Tl2MnF8 (P-1, triclinic) by r2SCAN+U → cell volume per atom 14 A^3/atom
Li2ZnSiO4 (Pmn21) by r2SCAN meta-GGA → shear modulus G 52.6 GPa, modulus of elasticity in tension 135 GPa, transverse contraction ratio 0.28, density ρ 3.54 g/cm3, bulk modulus 101 GPa, universal anisotropy index A^U 0.22
Ba2InO3F (P4/nmm, tetragonal) by HSE06 hybrid DFT → calculated band gap Eg 3.6 eV [expt.: band gap = 4.28 eV (powder, diffuse reflectance)]
Fe2Ge3 (Pcca, orthorhombic) by r2SCAN meta-GGA → dNN(Fe–Ge) 2.33 angstrom
Sc5Au2In4 (Pbam, orthorhombic) by r2SCAN meta-GGA → bulk resistivity times mean free path along the axis where the product is largest 61.9 ×10⁻¹⁶ Ω m²
cubic Laves phase NdIr2 by r2SCAN meta-GGA → D(EF) with spin-orbit interaction 0.54 per eV per atom
iron tetraphosphide (C2/c, monoclinic) by r2SCAN meta-GGA → electron DOS effective mass 1.1 m_e, CB effective density of states at 300 K 3e+19 per cm³, energy distance from the lowest conduction band to the next 0.01 eV, effective mass (holes) 1.3 m_e, effective hole mass for density of states calculations 2.3 m_e, effective density of states at the valence band edge at 300 K 8.9e+19 per cm³
Y4Mg3Cu (P4/mmm, tetragonal) by r2SCAN meta-GGA → plasma frequency 2.98 eV, rms Fermi velocity ⟨v_F²⟩^(1/2) 3.50 ×10⁵ m/s, product of resistivity and mean free path 20.9 ×10⁻¹⁶ Ω m², lowest free-carrier plasma energy 2.95 eV, maximum Drude plasma frequency 3.04 eV, ρλ product along the best axis 19.3 ×10⁻¹⁶ Ω m²